Calculated properties

With PBE+rVV10L, we obtain for 1T-vanadium ditelluride (space group P3̄m1) ([0001] axis strained by +3%, remaining dimensions unchanged) a magnetic moment of 0.25 μB/atom.
With PBE+D3(BJ), we obtain for Fe1 S4 Sb1 (space group Cm) a magnetic moment of 0.00 μB/atom.
Calculations on Co1 Fe1 Mn1 Ni1 (space group Pmmm) with revTPSS yield a magnetic moment of 1.17 μB/atom. When Co1 Fe1 Mn1 Ni1 (fcc, Fm-3m) is measured, the saturation moment per atom is 0.19 μB (as-cast, not at 0 K).
With DFT (PBE), we obtain for perovskite-type Mn4C (space group Pm-3m) (on the lattice of Mn4N) (remark: doubtful) a magnetic moment of 0.03 μB/atom.
Calculations on O6 Ru1 Sr2 Ti1 (space group P4/mmm) (lattice fixed to that of Sr₂HfRuO₆) with DFT (PBE) yield a magnetic moment of 0.20 μB/atom.
With r2SCAN meta-GGA, we obtain for Fe1 Mn6 O12 Sb1 (space group Cm) a magnetic moment of 1.45 μB/atom.
Calculations on MoSnO4 (space group Pmn21) with rSCAN yield a magnetic moment of 0.33 μB/atom.
Calculations on a 2D form of molybdenum trichloride (in-plane εxx = εyy = +2.4%) with DFT (PBE) yield a magnetic moment of 0.00 μB/atom.
With DFT (PBEsol), we obtain for Mn1 Pt1 Sb1 (space group F4̄3m) a magnetic moment of 1.33 μB/atom. In experiments on it, the saturation moment per atom is 1.32 μB (C1b).
Calculations on Co1 Cu3 Ni2 (space group Cm) with DFT (PBEsol) yield a magnetic moment of 0.39 μB/atom.
With DFT (PBEsol), we obtain for trivanadium tetrasulfide (space group C2/m) (↑↓↑↓ spin stacking of (010) planes) a magnetic moment of 0.00 μB/atom.
With DFT (PBE), we obtain for Co1 Fe1 Ni1 Pt1 (space group Pmmm) a magnetic moment of 1.38 μB/atom. When Co1 Fe1 Ni1 Pt1 (alloy, Fm-3m) is measured, the saturation moment per atom is 1.452 μB (50 K, isothermal magnetization).
Calculations on Al1 Co1 Cu1 (space group P3m1) with DFT (PBE) yield a magnetic moment of 0.39 μB/atom.
With PBE+D2, we obtain for L12 Ni₃Mn a magnetic moment of 1.19 μB/atom. In experiments on it, the saturation moment per atom is 1.02 μB (Cu3Au type (L1_2)).
Calculations on FeCoNi (space group P3m1) with r2SCAN meta-GGA yield a magnetic moment of 1.79 μB/atom. Experiment gives Fe0.333Co0.333Ni0.333 (alloy, Fm-3m) a saturation moment per atom of 1.702 μB (5 K, SQUID magnetometry).
With r2SCAN meta-GGA, we obtain for CaLuMn2O6 (space group Pmc21) a magnetic moment of 0.70 μB/atom.